* thorium silicate [I4<sub>1</sub>/amd, no. 141]: r²SCAN mass density 6.65 g/cc, energy above the lowest-energy combination of other phases -19 meV per atom, cohesive energy of the solid 7.29 eV atom⁻¹ [experimental value: density 6.696 g/cm³ (thorite, X-ray)]
* stannite-type Cu<sub>2</sub>HgSnS<sub>4</sub>(110) slab: r²SCAN specific surface energy 0.5 J/m2
* Ge<sub>2</sub>Te<sub>3</sub> [P-31m, no. 162]: r2SCAN+D4 mass density 5.11 g/cc, energy above the lowest-energy combination of other phases 22 meV per atom
* PrCu₂Si [No. 63]: r²SCAN (remark: −0.65 eV and −0.79 eV on other faces) ΔE<sub>ads</sub>(H<sub>2</sub>O) at the r²SCAN level -0.88 eV
* LaNi2Cu3 [P6/mmm]: r²SCAN formation enthalpy -0.2 eV atom⁻¹ [experimental value: formation enthalpy -107.5 kJ/mol (298 K)]
* ThGeO4 [I41/a], (001) surface: HSE06, as a correction to r2SCAN+rVV10 HSE06-calculated ionization energy (IE) 8.15 eV, HSE06 electron affinity 2.02 eV
* Sn<sub>2</sub>Sb<sub>2</sub>Te<sub>5</sub>(0001) slab [P-3m1, no. 164]: r2SCAN+rVV10 ionization potential (IP) 4.9 eV
* ordered GeTe<sub>0.75</sub>Se<sub>0.25</sub> [R3m, no. 160], neutral tellurium vacancy (V<sub>Te</sub>), Te-rich: r2SCAN+rVV10 formation energy E<sub>f</sub> 1.8 eV
* Pd4Se [P-421c], (201) surface: r²SCAN specific surface energy 1.2 J/m2
* Mg<sub>2</sub>Ge<sub>3</sub>O<sub>8</sub> [C2/m, no. 12], ion: Li, by: interstitial, directions: 1: a learned potential (on structures that it relaxed and DFT didn't) MLIP migration barrier of interstitial Li along the lowest-energy path 0.28 eV
* Al<sub>2</sub>SiTe [I-42d, no. 122], bromine interstitial (Br<sub>i</sub>): r2SCAN, against HSE06's band edges donor depth below E<sub>c</sub> 0.33 eV, acceptor ionization energy ΔE<sub>A</sub> from the valence band edge 1.27 eV, deepest defect level measured from the nearest band edge 0.33 eV
* SrMg<sub>2</sub>As<sub>2</sub> [P-3m1, no. 164], start: r²SCAN: GW (G₀W₀@r2SCAN) calculated energy gap 2.4 eV
* La<sub>2</sub>Mg<sub>5</sub>Zn<sub>12</sub> [R-3m, no. 166]: r2SCAN+rVV10 particle elongation (Gibbs–Wulff construction) 1, particle flatness (Wulff model) 1.104, area fraction of the dominant facet family in the Wulff shape 17 %, Wulff-averaged surface energy 1.20 J/m2, 5 nm particle formation energy -0.060 eV atom⁻¹, sphericity of the Wulff shape 0.98
* D022 TiAl3 [I4/mmm]: a learned potential, Reuss's bound at 300 K, on a structure that the potential relaxed and DFT didn't MLFF Reuss bound on the bulk modulus at T = 300 K 103.8 GPa [experimental value: bulk modulus 97 GPa (ultrasonic pulse echo)]
* germanium arsenide [C2/m, no. 12]: HSE06 calculated energy gap 0.7 eV [experimental value: band gap 0.8 eV (monoclinic layered, single crystal, 77 K, scanning tunnelling spectroscopy)]
* Sr<sub>5</sub>Sb<sub>2</sub>O<sub>2</sub> [Ima2, no. 46], phosphorus-for-oxygen substitution (P<sub>O</sub>): r2SCAN+rVV10, against HSE06's band edges acceptor ionization energy ΔE<sub>A</sub> from the valence band edge 0.50 eV, deepest defect level measured from the nearest band edge 0.50 eV